Simulation summary

DD-r²SCANH gives HfSe2 (Pbca) a calculated Eg^dir of 1.616 eV. As measured, HfSe2 (1T, P-3m1) has a smallest direct gap of 2.02 eV (reflectivity).

HSE06+D3 predicts that Sb4Se3Te3 (Cm, No. 8) has a calculated Eg^dir of 0.345 eV.

DD-RSH-CAM predicts that Ba4SiGeS4Se4 (Pm, No. 6) (-1.5% strain applied along the [010] axis) has a calculated Eg^dir of 3.875 eV.

PBEsol predicts that Y2Ga3N5 (Imm2, No. 44) has a calculated Eg^dir of 0.892 eV.

HSE06 predicts that wurtzite indium monophosphide (P63mc, No. 186) has a calculated Eg^dir of 1.450 eV. As measured, InP (P63mc) has a band gap of 1.42 eV (nanostructure, 300 K, photoluminescence).

HISS predicts that Fr2KYI6 (Fm-3m, No. 225) has a calculated Eg^dir of 4.769 eV.

HSEsol predicts that MgZnSSe (R3m, No. 160) (biaxially strained by +3% in the (10-10) plane, cell otherwise fixed) has a calculated Eg^dir of 2.298 eV.

HSE06 gives SnPb2SiO8 (C2/m, No. 12) a calculated Eg^dir of 1.333 eV.

HSE06 gives LaAlTe2 (Pm) (-1.2% uniaxial strain along [001]) a calculated Eg^dir of 0.891 eV, an elastic strain energy of 1.249 meV/atom and a uniaxial stress σ (positive in tension) of -1.173 GPa.

B3LYP predicts that InGa4AlSb6 (P3m1) has a calculated Eg^dir of 0.793 eV.

LDA (VWN) predicts that YAlN2 (P3m1) has a calculated Eg^dir of 2.428 eV.

r²SCAN0 predicts that cubic double perovskite Ba2LuBiO6 has a calculated Eg^dir of 4.533 eV.